Calculated properties

MACE-MPA-0 (machine-learned potential) run on orthorhombic HfGeO₄ in Pmmn, #59 (remark: doubtful: it relaxed to a cell whose proportions differ from the given one's by over 8%) finished: volume = 11 Å³/atom; vs expt.: HfGeO4 (I41/a): volume 10.34 Å³/atom (diffraction)
PBEsol run on NiPtS2 in P-3m1 finished: volume = 14 Å³/atom
PBEsol run on rhombohedral Ga₂CS in R3m, #160 (remark: doubtful) finished: volume = 16 Å³/atom
r²SCAN run on Ge3As4 in P63 finished: volume = 27 Å³/atom
SevenNet-l3i5 (machine-learned potential) run on trigonal ordered Mg₀.₅Zn₀.₅O in P3m1, #156 finished: volume = 12 Å³/atom
PBE+D3(BJ) run on CdZnAsBr in R3m finished: volume = 28 Å³/atom
PBEsol run on trigonal ordered Ge₀.₂₅Si₀.₇₅ in P3m1, #156 finished: volume = 21 Å³/atom
PBEsol run on cubic SnCsCl₃ finished: volume = 34 Å³/atom; vs expt.: volume 33.35 Å³/atom (diffraction)
MACE-MPA-0+D3(BJ) (machine-learned potential) run on antiferrodistortive TiSrO₃, under biaxial strain of -3% in the (001) plane finished: volume = 12 Å³/atom; vs expt.: unstrained TiSrO3 (I4/mcm): volume 11.84 Å³/atom (diffraction)
PBE+D3(BJ) run on TaMoAs2Cl2 in Cm, -2.4% uniaxial strain along [001] finished: volume = 18 Å³/atom
PBEsol run on θ-TaN finished: volume = 11 Å³/atom; vs expt.: volume 10.78 Å³/atom (diffraction)
PBE run on orthorhombic Zn₃SSe₂ in Imm2, #44 finished: volume = 22 Å³/atom
PBE+U run on orthorhombic ZrCoNaF₇ in Cmcm, #63 finished: volume = 14 Å³/atom
PBE+D4 run on Cd5HgSe2Te4 in P3m1 finished: volume = 33 Å³/atom
PBE run on cubic SnInAg in F-43m, #216 finished: volume = 28 Å³/atom
PET-OMat-S+D3(BJ) (machine-learned potential) run on trigonal ZnCd₂SeTe₂ in P3m1, #156 finished: volume = 30 Å³/atom
PBE run on rhombohedral MgSiN₂ in R-3m, #166 finished: volume = 9 Å³/atom
MACE-MPA-0+D3(BJ) (machine-learned potential) run on trigonal MoWS₃Te in P3m1, #156, under biaxial strain of +0.8% in the (0001) plane finished: volume = 19 Å³/atom
SevenNet-0+D3(BJ) (machine-learned potential) run on monoclinic ordered Ge₀.₂₅Si₀.₇₅O₂ in C2, #5, under biaxial strain of -1.5% in the (001) plane finished: volume = 14 Å³/atom
PBE+D3(BJ) run on orthorhombic ZnSn₃O₄ in Pmm2, #25, under biaxial strain of -1.5% in the (001) plane finished: volume = 17 Å³/atom
PBE run on monoclinic Cu₂ZrSc in Pm, #6 finished: volume = 18 Å³/atom
LDA run on orthorhombic ordered InP₀.₂₅As₀.₇₅ in Cmm2, #35, under biaxial strain of +3.6% in the (100) plane finished: volume = 28 Å³/atom
r2SCAN+D3(BJ) run on trigonal ordered WSe₁.₅Te₀.₅ in P3m1, #156 finished: volume = 22 Å³/atom
MACE-MPA-0 (machine-learned potential) run on monoclinic AlAuS₂ in C2/m, #12 finished: volume = 18 Å³/atom